First-principles data

PBEsol run on tetragonal SrCaCu2O4 (space group P4/mmm), -0.5% equibiaxial strain in (001) (remark: doubtful) finished: strain perpendicular to the (001) plane = 0.262 %
PET-OMat-S (machine-learned potential) run on trigonal GaInSb2 (space group P3m1), +2% equibiaxial strain in (0001) finished: V/N = 34.4 Å³ per atom
SevenNet-0 (machine-learned potential) run on orthorhombic Ta2VRu3Si3 (space group Amm2) finished: lowest optical phonon frequency at Γ (imaginary shown as negative) = 67.66 1/cm
PET-OMat-S (machine-learned potential) run on triclinic In4NPAs2 (space group P1) finished: formation energy from the elements = -0.06 eV/atom
PBE+D3(BJ) run on monoclinic HfZrS4 (space group C2/m), -0.5% equibiaxial strain in (100) (remark: doubtful) finished: electron effective mass = 0.54 m0
PBEsol run on orthorhombic perovskite strontium hafnium oxide (space group Pnma) finished: maximum distance from O to its first-shell neighbors = 2.080 angstrom
PBEsol run on rutile GeO2 (space group P42/mnm), at 9 GPa finished: lowest optical phonon frequency at Γ (imaginary shown as negative) = 134.0 1/cm, mean clamped-ion dielectric constant = 4.233, directionally averaged long-wavelength refractive index = 2.057, double refraction (n_e − n_o) = 0.075 [experiment: GeO2 (P42/mnm) at ambient pressure: electronic permittivity 4.1 (in the basal plane); GeO2 (hexagonal, P3121) at ambient pressure: size of the birefringence 0.04; GeO2 (tetragonal, rutile, P42/mnm) at ambient pressure: refractive index 2.05]
RPBE run on cubic GeNiSi (space group F-43m), +2% equibiaxial strain in (001) finished: V/N = 15.2 Å³ per atom
TPSS run on tetragonal Mn2CoNi (space group P4/mmm) finished: formation energy from the elements = -0.06 eV/atom
PBEsol run on WMoSi4 (space group Cmme) finished: maximum distance from W to its first-shell neighbors = 2.619 angstrom
PET-OMAD-S (machine-learned potential) run on orthorhombic WMoO6 (space group Cmm2) finished: lowest optical phonon frequency at Γ (imaginary shown as negative) = -55.61 1/cm
GW (G₀W₀@PBE) run on trigonal Mg2ZnO3 (space group P-3m1), ε_biax = +1.5% in the (0001) plane, all other strains zero finished: calculated energy gap = 4.79 eV